Simulation summary

hybrid DFT (HSE06) run on IrP2 in P21/c finished: computed E_gap = 1.17 eV [expt.: optical gap = 1.0 eV (arsenopyrite, powder, 295 K, approximate, diffuse reflectance)]
vdW-DF-C09 run on rhombohedral Ba6IrPt2 in R-3, No. 148, substitutional calcium impurity at the barium site (Ca_Ba), 1 in 24 finished: density of states within about 0.4 eV of the Fermi energy = 0.600 states/eV per atom
DFT-PBEsol run on triclinic SnGe4CSi2 in P1, No. 1 finished: mean atomic volume = 19.9 Å^3/atom
vdW-DF3-opt2 run on Ba3LaSn2O9 in P-3m1 finished: density of states within about 0.4 eV of the Fermi energy = 0.700 states/eV per atom
r2SCAN+D3(BJ)-ATM run on delafossite AgInO2, substitutional zinc impurity at the indium site (Zn_In), 1 in 7 finished: computed max. energy gap near EF = 0.846 eV, computed occupied-unoccupied gap = 0.000 eV [expt.: undoped AgInO2 (3-layer polytype, R-3m): band gap = 2.05 eV (powder, diffuse reflectance)]
hybrid DFT (HSE06) run on orthorhombic Ca2Ga2O5 in Ima2, No. 46, substitutional cobalt impurity at the gallium site (Co_Ga) (4-fold site), 25% Co finished: lattice parameter along the a axis = 14.65 angstrom, unit cell dimension b = 5.549 angstrom, unit-cell parameter c = 5.365 angstrom, average distance from the dopant site to its 4 nearest neighbors = 1.867 angstrom, volumetric strain based on volume per atom = 0.059 %
optPBE-vdW run on 4H-NbSe2, substitutional aluminum impurity at the niobium site (Al_Nb) (site 3 of 3), 1 in 12 finished: energy of substitution = 2.11 eV
DFT (r2SCAN) run on ZnCr2SnO6 in R3 finished: largest atomic spin magnetic moment = 2.596 μB
vdW-DF2 run on rhombohedral Ba3W2O9 in R-3m, No. 166, substitutional cesium impurity at the barium site (Cs_Ba) (site 2 of 2), 1 in 6 finished: net spin magnetisation per cell = 1 μB, largest atomic spin magnetic moment = 0.131 μB
PBEsol+D3 run on tetragonal Mg2HgZn2Se5 in I-4m2, No. 119 finished: me* = 0.11 m_0
hybrid DFT (HSE06) run on tetragonal Hg2SiS4 in I-42m, No. 121 finished: computed E_gap = 2.11 eV
r2SCAN+SOC run on orthorhombic Th2Al2C3 in Pnnm, No. 58, (010) facet, 5.8 Å film finished: surface formation energy = 1.86 J/m^2
DFT (r2SCAN) run on V2CoNiSi2 in R-3m, neutral Ni vacancy, 24-atom cell finished: density of states within about 0.4 eV of the Fermi energy = 0.736 states/eV per atom, spin polarisation near the Fermi level = 0.32 %, net spin magnetisation per cell = 7.457 μB, largest atomic spin magnetic moment = 1.387 μB
hybrid DFT (HSE06) run on MgCdZn2Te4 in I-4, neutral Cd vacancy, 40-atom cell, from the pure elements (remark: doubtful: it includes the strain energy of another functional's geometry) finished: formation energy E_f = 3.48 eV
WC run on tetragonal RbCl2F in P4/mmm, No. 123, (110) facet, 8.4 Å film finished: computed lowest direct bandgap = 2.141 eV
hybrid DFT (HSE06) run on tetragonal Ti5Rh4Pt in P4/mmm, No. 123, (101) facet, 8.6 Å film finished: computed E_gap = 0.00 eV
hybrid DFT (HSE06) run on tetragonal YZr2Zn in P4mm, No. 99, (110) facet, 4.6 Å film finished: computed E_gap = 0.00 eV
DFT-PBEsol run on ilmenite-type MgGeO3 in R-3, Ni substituting for Mg, 1 in 8 finished: energy of substitution = 4.64 eV
PET-OMat-S (machine-learned potential) run on orthorhombic V2TiMoO8 in Cmm2, No. 35 finished: mean atomic volume = 10.9 Å^3/atom
DFT (LDA) run on hexagonal WCo in P63/mmc, No. 194 finished: density of states within about 0.4 eV of the Fermi energy = 0.950 states/eV per atom
DFT (r2SCAN) run on orthorhombic MgPd2 in Pnma, No. 62, (100) facet, 10.9 Å film finished: surface formation energy = 1.52 J/m^2
vdW-DF-C09 run on monoclinic In5As4Sb in Cm, No. 8, neutral native indium interstitial (In_i), 30-atom cell, from the pure elements (remark: doubtful: it includes the strain energy of another functional's geometry) finished: formation energy E_f = 2.17 eV
DFT (r2SCAN) run on rhombohedral Y4Zn3In in R-3m, No. 166 finished: lattice parameter along the a axis = 5.113 angstrom, unit-cell parameter c = 25.11 angstrom
DFT-PBEsol run on triclinic Rb4CuSi2O7 in P-1, No. 2, neutral native rubidium interstitial (Rb_i), 28-atom cell finished: net spin magnetisation per cell = 1 μB, largest atomic spin magnetic moment = 0.544 μB
hybrid DFT (HSE06) run on Mo5Al3 in I4/mcm, (001) surface, 6.6 Å film finished: density of states within about 0.2 eV of the Fermi energy = 0.538 states/eV per atom
r2SCAN+SOC run on hexagonal BaCuAs in P63/mmc, No. 194, neutral copper vacancy (V_Cu), 24-atom cell finished: density of states within about 0.4 eV of the Fermi energy = 0.209 states/eV per atom
DFT (r2SCAN) run on triclinic Rh2Ga5 in P-1, No. 2, neutral interstitial boron atom (B_i), 28-atom cell, Ga-rich finished: formation energy E_f = 2.09 eV
PBEsol+DMFT run on CrAl2 in Cmcm, neutral Cr vacancy, 48-atom cell finished: highest long-lived on-site d-electron moment in the paramagnetic (PM) phase = 2.025 μB, max. d-shell μ_inst = 2.729 μB
TASK run on orthorhombic MgZnGa2Al2O8 in Imm2, No. 44, neutral antisite magnesium on the gallium sublattice (Mg_Ga), 28-atom cell finished: net spin magnetisation per cell = 0.997 μB, largest atomic spin magnetic moment = 0.147 μB
DFT (r2SCAN) run on monoclinic Ti8V4PdAu3 in Cm, No. 8 finished: mean atomic volume = 15.5 Å^3/atom
DFT-PBEsol run on PdNiZnIn in F-43m finished: density of states within about 0.2 eV of the Fermi energy = 0.467 states/eV per atom, Fermi-surface average of vF = 7.420 10⁵ m/s
DFT (r2SCAN) run on orthorhombic Si2CN4 in Aea2, No. 41, substitutional manganese impurity at the silicon site (Mn_Si), 12.5% Mn (remark: doubtful: the cell isn't fully relaxed) finished: net spin magnetisation per cell = 3 μB, largest atomic spin magnetic moment = 2.740 μB